First-principles data

- NiSi (nickel monosilicide) (space group Pmmn), (001) biaxial strain, ε_∥ = +3.6%, ε_⊥ = 0: PW91 calculated band gap 0.0 eV [measured: unstrained NiSi (Pnma): band gap 0 eV (metallic, no gap)]
- Mg6SeTe5 (space group Cmmm): DFT (r2SCAN) volume per atom 25 Å^3/atom
- SnGeSi2O8 (space group Pmmm), +0.8% uniaxial strain along [010]: DFT (PBEsol) orientationally averaged effective hole mass (harmonic average) 1.408 mₑ, E_strain 0.745 meV/atom, uniaxial stress (+ tensile, − compressive) 3.651 GPa
- CuTe (copper monotelluride), sheet: DFT (PBE) (remark: without LO-TO splitting) maximum zone-center phonon frequency (no LO-TO splitting) 200 cm⁻¹
- VTi3Si2Ge2 (space group Pm), -2.4% biaxial strain in the (010) plane: DFT (r2SCAN) longest center-to-vertex distance in the Ge coordination polyhedron 2.855 angstrom, strain component in the direction normal to (010) 1.967 %
- Ba2TiSnO6 (space group Pmm2): GW (G0W0@PBE) calculated minimum vertical band gap 3.638 eV
- TaNbN2 (space group P3m1), at a pressure of 2.5 GPa: DFT (r2SCAN) lattice parameter along the a axis 3.142 angstrom, c lattice constant 18.14 angstrom, volumetric mass density 9.695 g/cm3, nearest-neighbor distance averaged over all atoms 1.967 angstrom, min. N–1NN distance 1.952 angstrom, longest center-to-vertex distance in the N coordination polyhedron 2.109 angstrom
- NiTeO4 (space group P21/c): DFT (r2SCAN) largest single-site spin moment (m_max) 1.680 Bohr magnetons
- AgAsSe2 (space group R-3m): DFT (PBEsol) (remark: doubtful) density of states N(E) averaged over approximately E_F ± 0.2 eV 0.143 states/eV per atom
- BaPt2S3 (space group P41212), +0.8% biaxial strain in the (001) plane: DFT (PBE) E_strain 0.748 meV/atom, average in-plane stress (tensile positive) 0.721 GPa
- Heusler MnFe2Al (space group Fm-3m): DFT (r2SCAN) (remark: not the ground state) mean Fermi velocity ⟨v_F⟩ 1.862 10⁵ m/s, largest single-site spin moment (m_max) 2.274 Bohr magnetons
- Ta2O5 (space group Pmm2), +0.5% uniaxial strain along [001]: DFT (PBEsol) conduction-band effective mass 0.57 mₑ
- h-boron nitride: rev-vdW-DF2 volume per atom 9 Å^3/atom [measured: volume 9.04 Å³/atom (diffraction)]
- GeSi3 (space group R3m), (0001) biaxial strain, ε_∥ = +1.5%, ε_⊥ = 0: DFT (PBEsol) E_strain 6.142 meV/atom, average in-plane stress (tensile positive) 3.138 GPa
- KCd13 (space group Fm-3c): PET-OMat-S (machine-learned potential) formation energy -0.1 eV per atom
- AlIn2GaAs4 (space group P-42m), uniaxially strained by +1.6% along [001]: DFT (r2SCAN) lattice parameter along the a axis 5.844 angstrom, c lattice constant 6.006 angstrom, volumetric mass density 5.068 g/cm3, nearest-neighbor distance averaged over all atoms 2.518 angstrom, min. Al–1NN distance 2.481 angstrom, longest center-to-vertex distance in the Al coordination polyhedron 2.481 angstrom
- CuBi2O6 (space group P42/mnm): DFT (PBE) (remark: doubtful) density of states N(E) averaged over approximately E_F ± 0.4 eV 0.478 states/eV per atom
- MgZnO2 (space group R-3m): DFT (PBEsol) ΔE relative to Cm -3.70 meV/atom
- CsSrI3 (cesium strontium iodide) (space group Pm-3m): DFT (PBEsol) (remark: doubtful) volume per atom 51 Å^3/atom
- Ba2ZrTiO6 (space group Amm2), +1.12% shear strain between [010] and [100]: CHGNet 0.3.0 (machine-learned potential) E_strain 0.356 meV/atom, τ 0.711 GPa
- YBa2Cu3O7 (space group Pmmm), -4.5% (010) biaxial strain: r2SCAN+rVV10 density of states N(E) averaged over approximately E_F ± 0.4 eV 0.277 states/eV per atom
- Hf2SiGe (space group Pmmm): DFT (r2SCAN) density of states N(E) averaged over approximately E_F ± 0.2 eV 0.388 states/eV per atom
- CoFe (space group Pm-3m): DFT (PBE) volume per atom 12 Å^3/atom [measured: volume 11.66 Å³/atom (diffraction)]
- B2 ruthenium monosilicide: PET-MAD-S 1.6 (machine-learned potential) modulus of rigidity (Hill average) 128.9 GPa, Hill-averaged Young's modulus 325.5 GPa, elastic stiffness constant C11 436.5 GPa, elastic stiffness constant C12 124.3 GPa, elastic stiffness constant C44 113.4 GPa, ν_H 0.262